DFT results

| Crystal | Symmetry | System | experiment | Theory | Remark | Result |
|---|---|---|---|---|---|---|
| trigonal Sc₄MnCo₆Si | P3̄m1, trigonal | - | - | r2SCAN+rVV10 | - | formation energy -0.38 eV/atom |
| Mo13P3N12 | P-62m | - | - | r2SCAN+rVV10 | - | volume 11.3 Å³/atom |
| monoclinic zinc orthostannate | C2/m, monoclinic | - | - | r2SCAN+rVV10 | - | magnetic moment 0.00 μB/atom |
| tetragonal Ti₃W₆Co(110) surface | P4/mmm, tetragonal | - | - | r²SCAN | - | work function 4.73 eV |
| monoclinic TiMo₃B₈ | P2₁/m, monoclinic | - | - | r²SCAN | - | volume 8.8 Å³/atom |
| In4Si | P2/m | - | - | r²SCAN | - | magnetic moment 0.00 μB/atom |
| triclinic Li₁₁Nb₁₂O₃₆ | P1, triclinic | - | - | r²SCAN | - | density 4.60 g/cm³; energy above competing phases 29 meV/atom; cohesive energy 6.09 eV/atom |
| MoSeF7 | P-1 | - | - | r2SCAN+U+rVV10 | - | magnetic moment 0.00 μB/atom |
| TiNb4S8 | P63/mmc | double counting: fixed, bands: pbesol, kelvin: 600 | - | PBEsol+DMFT at 600 K with a fixed double counting, paramagnetic | - | paramagnet's gap by DMFT 0.0 eV; mass enhancement by DMFT 1.59; electronic heat capacity coefficient γ by DMFT, per formula unit 17.2 mJ/(mol K²); paramagnet's largest lasting local moment along one axis by DMFT 0.56 μB; largest instantaneous local moment along one axis by DMFT 1.67 μB |
| hexagonal RbKS₂ | P6̄2m, hexagonal | - | - | r2SCAN+rVV10 | - | density 2.46 g/cm³; energy above competing phases -3 meV/atom; cohesive energy 3.09 eV/atom |
| cubic ScWRu₂ | Fm3̄m, cubic | - | - | GGA-PBEsol | - | magnetic moment 0.00 μB/atom |
| NaCdBi | Pnma | - | - | r²SCAN | - | shear modulus 12 GPa; Young's modulus 32 GPa |
| monoclinic Mo₅NiP₂ | C2, monoclinic | - | - | r2SCAN+rVV10 | - | density 9.02 g/cm³; energy above competing phases 52 meV/atom; cohesive energy 5.61 eV/atom; states at Fermi level 0.69 per eV per atom |
| Ni3PdSb3 | R-3m | - | - | r2SCAN+rVV10 | the magnetic order is undecided | largest atomic moment 0.40 μB; magnetisation 0.03 T; size of the spin polarisation at Fermi level 20 %; lead of parallel spins over the best other order 2 meV per magnetic atom |
| monoclinic Rb₃LaF₆(100) surface | P2₁/c, monoclinic | - | - | r²SCAN | perhaps lowered by a distortion | surface energy 0.29 J/m2 |
| orthorhombic Ba₂OsC₂ | Pnma, orthorhombic | - | - | r²SCAN | - | density 6.97 g/cm³; energy above competing phases 42 meV/atom; cohesive energy 5.53 eV/atom; states at Fermi level 0.34 per eV per atom |
| orthorhombic TiGe₃N₅ | Pnma, orthorhombic | - | - | r²SCAN | - | density 4.01 g/cm³; energy above competing phases 79 meV/atom; cohesive energy 4.96 eV/atom |
| orthorhombic Pt₂Si₃ | Pnma, orthorhombic | - | - | r²SCAN | - | volume 16.0 Å³/atom |
| CBi | P2 | - | - | r2SCAN+rVV10 | - | magnetic moment 0.00 μB/atom |
| triclinic Mo₂SiO₅ | P1̄, triclinic | - | - | r²SCAN | - | largest atomic moment 1.34 μB; magnetisation 0.00 T |
| CuAl2-type dimolybdenum boride | - | - | - | r²SCAN | - | shear modulus 159 GPa; Young's modulus 406 GPa |
| tetragonal tristrontium silicate | P4/ncc, tetragonal | - | volume = 14.44 Å³/atom (diffraction) | r²SCAN | - | volume 14.5 Å³/atom |
| alpha-NaFeO2-type SrHfN₂ | - | - | - | r²SCAN | - | volume 14.2 Å³/atom |
| hexagonal W₂Re₃Os₄B | P6̄m2, hexagonal | treated as non-magnetic | - | r²SCAN | - | density 20.38 g/cm³; cohesive energy 7.64 eV/atom; states at Fermi level 0.573 per eV per atom |